Simulation summary

ordered Ge0.75Si0.25 [P-6m2] by r2SCAN meta-GGA => cell length a 3.950 angstrom, length of lattice vector c 13.05 angstrom, volumetric mass density 4.634 g/cm^3, nearest-neighbor distance averaged over all atoms 2.412 angstrom, shortest Si–X distance (X in the first shell) 2.367 angstrom, distance from Si to its farthest first-shell neighbor 2.416 angstrom
cuprite-type Ag2O by MACE-MPA-0 (machine-learned potential) (remark: without LO-TO splitting) => ω_max(Γ) 479 cm-1; vs experimental value: highest zone-centre phonon = 540 cm⁻¹ (powder, 300 K, far-infrared absorption)
CuBiS2 [Pnma], [100] axis strained by +3%, remaining dimensions unchanged by DFT (PBE) => average electron effective mass 0.43 mₑ
MoSSe [P-6m2], -0.75% biaxial strain parallel to (0001) by PBE+D3(BJ) => wavenumber of the lowest-lying optical phonon at the Brillouin zone centre (negative if imaginary) 34.67 cm-1
ordered MoS0.5SeTe0.5 [P3m1] by DFT-LDA (remark: without LO-TO splitting) => ω_max(Γ) 426 cm-1
NbVSi2 [Immm] by PET-MAD-S 1.6 (machine-learned potential) => formation energy -0.27 eV/atom
HfTi2Ni2Si3 [Pm], +3% biaxial strain parallel to (001) by DFT (PBEsol) => cell length a 4.748 angstrom, lattice parameter b 3.788 angstrom, length of lattice vector c 6.427 angstrom, volumetric mass density 6.898 g/cm^3, nearest-neighbor distance averaged over all atoms 2.377 angstrom, shortest Si–X distance (X in the first shell) 2.272 angstrom
Ni3AgCu2Bi2 [Pmm2], [010] axis strained uniaxially by -1.6% by DFT-LDA => DOS within ~0.2 eV of E_F 0.655 states/eV per atom
HgPtSb [P4/nmm], at 1.5 GPa by r2SCAN meta-GGA (remark: doubtful) => DOS within ~0.2 eV of E_F 0.420 states/eV per atom
Cd6Se5Te [Cm], +2.25% biaxial strain parallel to (010), zero out-of-plane strain by DFT (PBE) => calculated energy band gap 0.20 eV
MoSnSe4 [P2/m] by rev-vdW-DF2 => V/N 23.5 Å³ per atom
CuAl2-type CrSb2 [I4/mcm], spins alternating (001) planes by revTPSS => DOS within ~0.4 eV of E_F 0.827 states/eV per atom, largest on-site spin moment 3.001 μB; vs experimental value: CrSb2 (orthorhombic marcasite, Pnnm): ordered moment = 1.9 μB (for Cr, neutron diffraction)
ZrWGe [P3m1] by SCAN => DOS within ~0.2 eV of E_F 0.487 states/eV per atom, average Fermi velocity 3.971 10⁵ m/s
Ga2AlAs2Sb [I-4m2], +0.5% biaxial strain parallel to (001) by HSE06 hybrid DFT => calculated energy band gap 0.93 eV
wurtzite AlP [P63mc], [11-20] axis strained uniaxially by +3% by DFT (PBEsol) => cell length a 3.859 angstrom, length of lattice vector c 6.305 angstrom, volumetric mass density 2.321 g/cm^3, nearest-neighbor distance averaged over all atoms 2.367 angstrom, shortest P–X distance (X in the first shell) 2.367 angstrom, distance from P to its farthest first-shell neighbor 2.388 angstrom; vs experimental value: unstrained AlP (cubic, F-43m): density = 2.4 g/cm³ (300 K)
MgNiO2 [R-3m], -1.2% biaxial strain parallel to (0001) by PW91 (remark: doubtful) => harmonic average of the effective mass of holes over crystal directions 5.629 mₑ